Crystal & Space group & Case & observed & Theory & Remark & Result \\
\hline
Y4PSe2S & P2/m & Sb substituting for P, 1 in 4 & - & rVV10 & doubtful: it includes the strain energy of another functional's geometry & substitution energy 1.93 eV \\
triclinic RhAl11O18 & P-1 & far pair & - & DFT (PBEsol) & - & interaction energy of the pair (negative for attraction) -0.044 eV \\
monoclinic Pb3SnPd8 & Pm & - & - & WC & doubtful: it includes the strain energy of another functional's geometry & energy of formation -0.28 eV/atom \\
cubic Sn4PdNi7Hf4 & P-43m & - & - & r2SCAN+rVV10 & - & volume 15.3 Å³/atom \\
hexagonal Al3PtY3Si2 & P-62m & neutral point defect Y_{Al}, 27-atom cell, from the pure elements & - & TM & doubtful: it includes the strain energy of another functional's geometry & defect formation energy 1.30 eV \\
tetragonal VAgLiKO4 & I-4 & - & - & DFT (r2SCAN) & - & hole mass (harmonic mean over directions) 4.356 m_e; energy of mixing from KAg2VO4 and KLi2VO4 in the I-42m structure -19.22 meV/atom \\
monoclinic ordered In0.6Al0.4As0.2Sb0.8 & C2 & (100) slab, 19.8 Å film & - & DFT (LDA) & doubtful: it includes the strain energy of another functional's geometry & surface energy 0.77 J/m2 \\
monoclinic Ba2CN2I2 & C2/m & (010) slab, 9.5 Å film & - & vdW-DF2 & - & electron affinity 2.50 eV \\
orthorhombic Al6Rh5Ru & Immm & (001) slab, 18.9 Å film & - & hybrid DFT (HSE06) & - & calculated band gap 0.00 eV \\
hexagonal AlPtHf & P-62m & (10-10) slab, 12.3 Å film & - & r2SCAN+SOC & - & work function 4.05 eV \\
tetragonal PtTa & P4/nmm & (110) slab, 11.8 Å film & - & HSE12s & - & work function 4.81 eV \\
tetragonal CuO & P42/mmc & - & CuO (C2/c): volume 10.13 Å³/atom (diffraction) & MACE-MPA-0 (machine-learned potential) & - & volume 11.2 Å³/atom \\
NiAlGe & F-43m & (110) surface, 7.9 Å film & - & MACE-MPA-0 (machine-learned potential) & - & surface energy 1.24 J/m2 \\
rhombohedral Sn4Ni2Pd & R-3m & (10-11) slab, 10.6 Å film & - & GAM & - & density of states within about 0.2 eV of the Fermi level 0.468 states/eV per atom \\
trigonal HgCd2SSe2 & P3m1 & point defect As_{Se} (next to 1 Cd and 3 Hg), 1 in 8 & - & DFT (r2SCAN) & - & lattice constant a 4.262 Å; lattice constant c 10.57 Å; mean distance from the doped site to its 4 nearest neighbours 2.572 Å; change in volume per atom -0.610 % \\
Pb2Cd2S3Se & R-3m & Sb substituting for Se, 1 in 4 & - & DFT (r2SCAN) & - & calculated widest gap near the Fermi level 0.583 eV; calculated gap between filled and empty levels 0.000 eV \\
rhombohedral ordered Hf0.6Zr0.2Ti0.2N & R3m & - & - & vdW-DF3-opt2 & - & density of states within about 0.4 eV of the Fermi level 0.332 states/eV per atom \\
orthorhombic Co9WNbTi & Amm2 & - & - & MS1 & - & density of states within about 0.4 eV of the Fermi level 0.614 states/eV per atom \\
trigonal VMnInF6 & P312 & (11-20) slab, 8.2 Å film & - & r2SCAN+rVV10 & - & largest spin moment on one atom 4.441 μB \\
rhombohedral Nb3TiCN3 & R3m & (11-20) slab, 4.6 Å film & - & DFT (r2SCAN) & - & work function 3.72 eV \\
trigonal ordered AlP0.75As0.25 & P3m1 & - & - & DFT (PBEsol) & without LO-TO splitting & top optical phonon 451 cm-1 \\
tetragonal CoSi4 & I4/mmm & point defect Ni_{Co}, 1 in 5 & - & DFT (r2SCAN) & - & lattice constant a 3.727 Å; lattice constant c 10.09 Å; mean distance from the doped site to its 8 nearest neighbours 2.314 Å; change in volume per atom 0.563 % \\
tetragonal Ga11Ti5 & P4mm & point defect Mo_{Ti} (site 1 of 5), 20% Mo & - & DFT (PBEsol) & - & density of states within about 0.4 eV of the Fermi level 0.493 states/eV per atom; spin polarisation near the Fermi level 6.05 %; net spin moment of the cell 0.591 μB; largest spin moment on one atom 0.538 μB \\
cubic ordered TiRhAs0.75P0.25 & P-43m & - & - & hybrid DFT (HSE06) & - & volume 16.2 Å³/atom \\